Calculated properties

compound & space group & system & method & remark & result & experiment \\
\hline
alpha-germanium monosulfide & - & biaxially strained by +2.4% in the (100) plane & rev-vdW-DF2 & doubtful & directional harmonic mean hole mass ⟨1/mh*⟩⁻¹ 0.540 m0 & unstrained GeS (orthorhombic layered, Pnma): hole mass 2.44 m_e (along c, 77 K, ARPES) \\
ZnAlInO4 & R3m & - & PBE & - & directional harmonic mean hole mass ⟨1/mh*⟩⁻¹ 2.452 m0 & - \\
silver thioarsenite & C2/c & -3% uniaxial deformation along [001] & mBJ & - & directional harmonic mean hole mass ⟨1/mh*⟩⁻¹ 1.685 m0 & - \\
zinc chromite & I41/amd & - & PBE & - & directional harmonic mean hole mass ⟨1/mh*⟩⁻¹ 2.453 m0; maximum local spin moment 2.743 Bohr magnetons & - \\